When Bi2Ir2O7 (Fd-3m) is calculated with SCAN, the computed bandgap energy is 0.00 eV. Measurements on it find a band gap of 0 eV (a metal, no gap). When orthorhombic OsSb2 (osmium diantimonide) (#58) is calculated with HSE06, the computed minimum direct band gap is 1.44 eV. We ran GW (G0W0@r²SCAN) on MgSi2B6 (R3m) and found that its computed bandgap energy is 3.12 eV. When CsRb5BaSi8O20 (Pm) (temperature: 300) is calculated with Boltzmann equation in r²SCAN, the average lattice thermal conductivity at room temperature (r2SCAN) is 0.50 W/mK, the lowest directional κL at room temperature (r2SCAN, phonon BTE) is 0.45 W/mK, the lattice thermal conductivity anisotropy ratio κ_max/κ_min at room temperature (BTE, r2SCAN) is 1.21, the mean relative phonon linewidth at room temperature (BTE, r2SCAN) is 5.80 % and the ratio of coherence conductivity κc to total lattice thermal conductivity κL at room temperature (BTE with the r2SCAN functional) is 55.00 %. When the (10-13) surface of Ca3Mg2Cu2As4 (P-3m1) is calculated with r2SCAN, the surface energy is 0.76 J m⁻². When hexagonal MoTe4W (#187) (temperature: 300) is calculated with r²SCAN+rVV10, the lattice thermal conductivity along the c axis at room temperature (BTE, r2SCAN) is 1.72 W/mK. When monoclinic Ga2Nb4O13 (#12) is calculated with r2SCAN, the cell volume per atom is 13.0 Å³ per atom. When hexagonal AlCuIn2O5 (#187) is calculated with r2SCAN, the ε_inf is 4.28, the min ω_opt(Γ) is 73 cm⁻¹, the ω_max(Γ) with LO–TO splitting is 784 cm⁻¹ and the average frequency ω_avg of the polar lattice vibrations is 374 cm⁻¹. We ran r2SCAN on a (101)-oriented surface of tetragonal BiGa2O4 (#141) and found that its surface energy is 0.82 J m⁻². We ran PBEsol on orthorhombic Co2Ni (#63) and found that its phonon-limited resistivity along the most conductive direction at room temperature is 2.18 uOhm cm, its average transport spin polarization P (phonon scattering only) is 93 %, its abs(mean current spin polarization), e–ph scattering only is 93 % and its maximum spin polarization of the phonon-limited current over all directions is 94 %. We ran r2SCAN on tetragonal As2Mg2SeSn (#119) and found that its crystallographic density Dx is 4.04 g/cm³, its ΔE vs. competing phases is 18 meV per atom and its energy of cohesion is 3.24 eV/atom. We ran PBEsol on Pt3Ge2 (P-3m1) and found that its cell volume per atom is 16.8 Å³ per atom. When Pt3Ge2 (Pnma) is measured, the volume is 15.83 Å³/atom (diffraction).